{"formula": "RbBrF6", "sg": "R-3m", "xc": "DFT-LDA", "mean electronic relative permittivity": 2.414, "long-wavelength refractive index (mean over directions)": 1.554, "birefringence (extraordinary less ordinary index)": 0.033}
{"formula": "BaLaZn4", "sg": "P6/mmm", "xc": "hybrid DFT (HSE06)", "volume [Å³/atom]": 26.3}
{"formula": "Sr2CuIn3", "sg": "Cm", "xc": "DFT (r2SCAN)", "density [g/cm³]": 5.879, "mean distance to the nearest neighbour [Å]": 2.975, "lattice constant a [Å]": 11.56, "lattice constant b [Å]": 4.870, "lattice constant c [Å]": 7.964, "β of the conventional cell [°]": 132.7}
{"formula": "tetragonal Fe2B", "sg": "I4/mcm", "case": "at 16 GPa", "experiment": "Fe2B (tetragonal CuAl2-type, I4/mcm) at ambient pressure: ordered moment 1.9 μB (for Fe)", "xc": "DFT (r2SCAN)", "density of states within about 0.2 eV of the Fermi level [states/eV per atom]": 0.488, "spin polarisation near the Fermi level [%]": -37.56, "largest spin moment on one atom [μB]": 2.378}
{"formula": "Ni2Co3Pd", "sg": "P-6m2", "case": "-0.5% biaxial strain in the (11-20) plane", "xc": "optB88-vdW", "calculated band gap [eV]": 0.00}
{"formula": "CaV2O6", "sg": "C2/m", "case": "under biaxial strain of -3% in the (001) plane", "xc": "DFT (PBEsol)", "energy relative to the unstrained cell [meV/atom]": 6.207, "mean in-plane stress, positive in tension [GPa]": -2.223}
{"formula": "CdMg2SO2", "sg": "Cm", "xc": "DFT (PBEsol)", "formation energy [eV/atom]": -1.71}
{"formula": "ordered In0.75Al0.25As0.25Sb0.75", "sg": "P3m1", "xc": "DFT (r2SCAN)", "formation energy [eV/atom]": -0.26}
{"formula": "ordered PtI0.75Br1.25", "sg": "P1", "xc": "DFT (PBEsol)", "shear modulus (Hill average) [GPa]": 6.79, "Young's modulus (Hill average) [GPa]": 16.79, "highest zone-centre vibration of the computed cell [cm⁻¹]": 238.4, "energy of mixing from PtI2 and PtBr2 in the P21/c structure [meV/atom]": 7.073, "Poisson's ratio (Hill average)": 0.236, "longitudinal speed of sound in a polycrystal [km/s]": 1.636}
{"formula": "Cs2Ba2AsSb", "sg": "P4mm", "xc": "DFT (PBEsol)", "lowest optical phonon at the zone centre (negative if imaginary) [cm⁻¹]": 18.87}
{"formula": "CdHg6Te7", "sg": "R3m", "xc": "BEEF-vdW", "lowest optical phonon at the zone centre (negative if imaginary) [cm⁻¹]": 11.85}
{"formula": "In3Se2S2", "sg": "C2/m", "case": "under biaxial strain of -4.5% in the (001) plane, other dimensions fixed", "xc": "DFT (PBEsol)", "remark": "without LO-TO splitting", "highest zone-center phonon frequency [cm-1]": 268}
{"formula": "Zr5In", "sg": "P-62m", "xc": "PET-OMat-S (machine-learned potential)", "formation energy [eV/atom]": -0.11}
{"formula": "TaNiGe", "sg": "P63mc", "xc": "DFT-LDA", "density of states within about 0.2 eV of the Fermi level [states/eV per atom]": 0.491}
{"formula": "GaAlNAs", "sg": "P-4m2", "xc": "vdW-DF3-opt1", "density of states within about 0.2 eV of the Fermi level [states/eV per atom]": 0.138}
{"formula": "Mg2AlSn", "sg": "I4/mmm", "xc": "DFT (r2SCAN)", "lattice constant a [Å]": 4.376, "lattice constant c [Å]": 8.733, "density [g/cm³]": 3.858, "mean distance to the nearest neighbour [Å]": 3.091}
{"formula": "NbMo4", "sg": "R-3m", "experiment": "Nb0.2Mo0.8 (alloy, bcc, Im-3m): Debye temperature 461 K (calorimetric)", "xc": "hybrid DFT (HSE06)", "elastic constant C33 [GPa]": 391.9, "elastic constant C44 [GPa]": 138.8, "Poisson's ratio (Hill average)": 0.311, "longitudinal speed of sound in a polycrystal [km/s]": 6.486, "transverse speed of sound in a polycrystal [km/s]": 3.397, "elastic Debye temperature [K]": 450.8}
{"formula": "Be2Zn3CdSe2S2Te2", "sg": "P1", "xc": "DFT-LDA", "remark": "doubtful: it includes the strain energy of another functional's geometry", "formation energy [eV/atom]": -0.60}
{"formula": "In2Al2GaN4As", "sg": "Imm2", "xc": "DFT (r2SCAN)", "density [g/cm³]": 5.630, "mean distance to the nearest neighbour [Å]": 2.015, "lattice constant a [Å]": 3.430, "lattice constant b [Å]": 17.32, "lattice constant c [Å]": 4.808, "mean distance from the N site to its 4 nearest neighbours [Å]": 2.052}
{"formula": "ordered Ti0.5Hf0.5Ga3", "sg": "P4/mmm", "case": "lattice parameters set to ScHfGa6 values", "xc": "hybrid DFT (HSE06)", "calculated band gap [eV]": 0.00}
{"formula": "InB6P7", "sg": "Imm2", "xc": "DFT (r2SCAN)", "density of states within about 0.4 eV of the Fermi level [states/eV per atom]": 0.086}
{"formula": "KAg2", "sg": "Imma", "case": "on the lattice of KIn2", "xc": "HISS", "calculated band gap [eV]": 0.00}
{"formula": "MnAlSn", "sg": "Pnma", "case": "under biaxial strain of +1.6% in the (001) plane, other dimensions fixed", "xc": "hybrid DFT (HSE06)", "calculated smallest direct gap [eV]": 1.840, "energy relative to the unstrained cell [meV/atom]": 7.082, "mean in-plane stress, positive in tension [GPa]": 4.511}
{"formula": "BaSrMgB2O6", "sg": "Cm", "xc": "mTASK", "remark": "doubtful", "hole mass (harmonic mean over directions) [m_e]": 1.438}